Computed values

Task: estimate the DFT (PBEsol) result for PZO (PbZrO3) (Amm2).
Answer: volume 14 Å³ per atom
In experiments on it, the volume is 14.36 Å³/atom (diffraction).

Q: What does DFT (PBEsol) give for ordered Hf0.5Zr0.5N (P4/mmm)?
A: The volume is 12 Å³ per atom.